{"formula": "ordered Cs₀.₅Rb₀.₅Cl(110)", "sg": "P4/mmm, no. 123", "case": "13.5 Å thick layer", "xc": "DFT (r2SCAN)", "computed smallest direct gap [eV]": 5.325}
{"formula": "LaNbO₄(001)", "sg": "I4₁/a, no. 88", "case": "11.5 Å thick layer", "experimental value": "LaNbO4 (C2/c): optical gap = 4.35 eV (from a fit that allows for excitons, at an unstated temperature, by diffuse reflectance, on a powder)", "xc": "PBE0@PBE", "computed smallest direct gap [eV]": 6.739}
{"formula": "ScIn2Cu3O6", "sg": "C2/m", "case": "(010) surface, 4.9 Å film", "xc": "DFT (r2SCAN)", "computed smallest direct gap [eV]": 0.968}
{"formula": "ordered AlP₀.₅As₀.₅", "sg": "R3m, no. 160", "xc": "HSE06+D3(BJ)", "computed smallest direct gap [eV]": 2.914}
{"formula": "Al3P2As", "sg": "P3m1", "case": "(11-20) surface, 7.9 Å film", "xc": "hybrid DFT (HSE06)", "computed smallest direct gap [eV]": 2.181}
{"formula": "ordered Hf₀.₅Zr₀.₅O₂(100)", "sg": "Pmmn, no. 59", "case": "3.6 Å thick layer", "xc": "DFT (PBE)", "computed smallest direct gap [eV]": 3.754}
{"formula": "SnGeSb₂Te₅(010)", "sg": "Cm, no. 8", "case": "12.4 Å thick layer", "xc": "DFT (r2SCAN)", "computed smallest direct gap [eV]": 0.705}
{"formula": "GaAlNP(112̄0)", "sg": "P3m1, no. 156", "case": "3.5 Å thick layer", "xc": "PBE+D4", "computed smallest direct gap [eV]": 2.506}
{"formula": "alpha-quartz GeO₂(0001)", "sg": "P3₂21, no. 154", "case": "11.4 Å thick layer", "experimental value": "bulk GeO2 (hexagonal, quartz type, P3121): band gap = 6.6 eV", "xc": "HSEsol", "computed smallest direct gap [eV]": 5.702}
{"formula": "ordered Sn₀.₅Ge₀.₅Se", "sg": "Pmc2₁, no. 26", "case": "ultrathin sheet, 3-layer", "xc": "DFT (LDA)", "computed smallest direct gap [eV]": 0.588}
{"formula": "GeSi₂(110)", "sg": "C2/m, no. 12", "case": "hydrogen-terminated film, 11.1 Å thick", "xc": "DFT (PBEsol)", "computed smallest direct gap [eV]": 1.468}
{"formula": "beta-Si₃N₄(0001)", "sg": "P6₃/m, no. 176", "case": "7.3 Å thick layer", "experimental value": "bulk Si3N4 (Fd-3m): band gap = 5.05 eV", "xc": "optB88-vdW", "computed smallest direct gap [eV]": 1.874}
{"formula": "AlNbO4", "sg": "Pbcn", "xc": "DFT (PBE)", "computed smallest direct gap [eV]": 2.843}
{"formula": "Al4GeO8", "sg": "C2/m", "case": "(001) surface, 22.8 Å film", "xc": "HSE06@PBE", "computed smallest direct gap [eV]": 3.694}
{"formula": "SrCaOsH₆(110)", "sg": "F4̄3m, no. 216", "case": "7.8 Å thick layer", "xc": "HSE06@PBE", "computed smallest direct gap [eV]": 2.861}
{"formula": "CdZnCl₂Br₂", "sg": "Cm, no. 8", "case": "ultrathin sheet, 1 ML", "xc": "SCAN", "computed smallest direct gap [eV]": 4.242}
{"formula": "ordered Sc₀.₅Al₀.₅N", "sg": "R3̄m, no. 166", "xc": "DFT (PBEsol)", "computed smallest direct gap [eV]": 2.523}
{"formula": "diamond cubic Si(110)", "sg": "Fd3̄m, no. 227", "case": "hydrogen-terminated film, 11.5 Å thick", "experimental value": "bulk Si (Fd-3m): smallest direct gap = 3.4 eV (298 K, at Γ)", "xc": "hybrid DFT (HSE06)", "computed smallest direct gap [eV]": 1.622}
{"formula": "GeSn₂S₃Se₃", "sg": "Cm, no. 8", "xc": "PBE0@PBE", "computed smallest direct gap [eV]": 1.982}
{"formula": "rocksalt AlN(001)", "case": "16.2 Å thick layer", "experimental value": "AlN (F-43m): smallest direct gap = 5.93 eV (film, spectroscopic ellipsometry)", "xc": "HSE06+D3(BJ)", "computed smallest direct gap [eV]": 4.321}
{"formula": "SnSb₂Te₄", "sg": "R3̄m, no. 166", "xc": "rVV10", "remark": "doubtful: the gap is so narrow that the bands may be crossed or inverted", "computed smallest direct gap [eV]": 0.099}
{"formula": "CuPt-ordered InP₀.₅As₀.₅", "xc": "HSEsol", "computed smallest direct gap [eV]": 0.531}
{"formula": "half-Heusler NbRuSb", "sg": "F-43m", "case": "(110) surface, 4.4 Å film", "xc": "DFT (r2SCAN)", "remark": "doubtful: the gap is so narrow that the bands may be crossed or inverted", "computed smallest direct gap [eV]": 0.413}
{"formula": "ZB InP(110)", "case": "8.4 Å thick layer", "experimental value": "bulk InP (zincblende, F-43m): band gap = 1.41 eV (0 K)", "xc": "HSE06@PBE", "computed smallest direct gap [eV]": 1.839}
{"formula": "MgGeAs2", "sg": "Pna21", "case": "(010) surface, 8.4 Å film", "xc": "HSE06@PBE", "computed smallest direct gap [eV]": 1.916}
{"formula": "tetragonal LiInO₂(110)", "case": "7.7 Å thick layer", "xc": "HSE06@PBE", "computed smallest direct gap [eV]": 2.950}
{"formula": "wurtzite InN(112̄0)", "sg": "P6₃mc, no. 186", "case": "9.0 Å thick layer", "experimental value": "bulk InN (P63mc): band gap = 0.69 eV", "xc": "DFT (r2SCAN)", "computed smallest direct gap [eV]": 0.621}
{"formula": "Li2HOI", "sg": "Pnma", "xc": "DFT (r2SCAN)", "computed smallest direct gap [eV]": 5.012}
{"formula": "ordered Mg₀.₅Cd₀.₅S(112̄0)", "sg": "P3m1, no. 156", "case": "4.0 Å thick layer", "xc": "DFT (LDA)", "computed smallest direct gap [eV]": 2.840}
{"formula": "BiSbSe3", "sg": "Cm", "xc": "HSE06@PBE", "remark": "doubtful: the step to a band edge, which was taken from another method's bands, may not hold here", "computed smallest direct gap [eV]": 0.606}
{"formula": "InTe", "sg": "P6₃/mmc, no. 194", "experimental value": "InTe (P63/mmc): band gap = 1.8 eV (film, 2 layers, scanning tunnelling spectroscopy)", "xc": "PBEsol+D3", "computed smallest direct gap [eV]": 0.217}
{"formula": "LiCaP", "sg": "P6̄2m, no. 189", "xc": "DFT (PBEsol)", "computed smallest direct gap [eV]": 1.280}